crystal & space group & case & theory & remark & result & observed \\
\hline
CaCo2P2 & I4/mmm & (100) surface, 7.7 Å film & GGA-PBE & - & surface formation energy 1.2 J/m² & - \\
WC-type niobium mononitride & - & - & GGA-PBE & - & cell parameter a 2.961 Å; unit cell dimension c 2.883 Å; calculated density 8.110 g/cm³; average nearest-neighbor distance 2.236 Å; mean Nb–neighbor distance (6 nearest neighbors) 2.236 Å & a = 2.94, c = 2.79 Å (diffraction); NbN (hexagonal): density = 8.4 g/cm³ \\
tantalum monocarbide (TaC) & - & thin film exposing the (001) face, about 13 Å thick, with Nb for the outermost Ta & GGA-PBEsol & - & WF 3.7 eV & - \\
MgHg2S2Se & P3m1 & (11-20) surface, 8.4 Å film & GGA-PBEsol & - & average nearest-neighbor distance 2.473 Å; film thickness measured between the outermost atomic centers 7.166 Å; shortest interatomic distance 2.395 Å & - \\
LiAg₂Ga(1 1 0) & Fm3̄m & 9.0 Å film & LDA (VWN) & doubtful: it includes the strain energy of another functional's geometry & surface formation energy 1.0 J/m² & - \\
PbSi₂N₄ & Pm & - & PBE+D3(BJ) & - & calculated energy band gap 1.0 eV & - \\
LiAgTe & F4̄3m & - & HSE06@PBE & - & calculated smallest direct gap 1.638 eV & - \\
Li₄Cd₂PbSn & R3̄m & point defect V(Sn)⁰, 32-atom cell & GGA-PBE & - & mean outward displacement of first-shell atoms from the defect site -0.057 Å; maximum atomic displacement in the host lattice 0.090 Å & - \\
CdZn4S5 & Cm & neutral Cd-on-Zn antisite (site 1 of 4), 30-atom cell & rSCAN & - & calculated widest band gap in the vicinity of the Fermi level 2.169 eV; calculated E_LUMO − E_HOMO 2.169 eV & CdZn4S5 (alloy, F-43m): band gap = 3.25 eV (film, 190 nm, optical absorption) \\
CV2 & P-3m1 & neutral H interstitial, under +2.25% of biaxial strain in the (0001) plane, 27-atom cell & GGA-PBE & - & DOS near E_F (about ±0.4 eV) 0.615 states/eV per atom & - \\
Ga₂AlP₃ & P3m1 & point defect Si(Ga) (site 2 of 2), 12.5% Si & HSE & doubtful & total spin moment m_s of the cell 0.500 Bohr magnetons; highest spin moment of any atom 0.011 Bohr magnetons & - \\
bismuth indate (BiInO₃) & R32 & - & SevenNet-0 (machine-learned potential) & - & formation enthalpy -1.4 eV per atom & - \\